DFT results

| Formula | Space group | Functional | Refractive indices for light polarised (along a) | Refractive indices for light polarised (along b) | Refractive indices for light polarised (along c) | experiment |
|---|---|---|---|---|---|---|
| TeO<sub>2</sub> | Fdd2 | r²SCAN | 2.147 | 2.280 | 1.839 | TeO2 (P43212): refractive index = 2.4119 (single crystal, at 632.8 nm, along c); TeO2 (tetragonal, P41212): refractive index = 2.2738 (at 589 nm, in the basal plane) |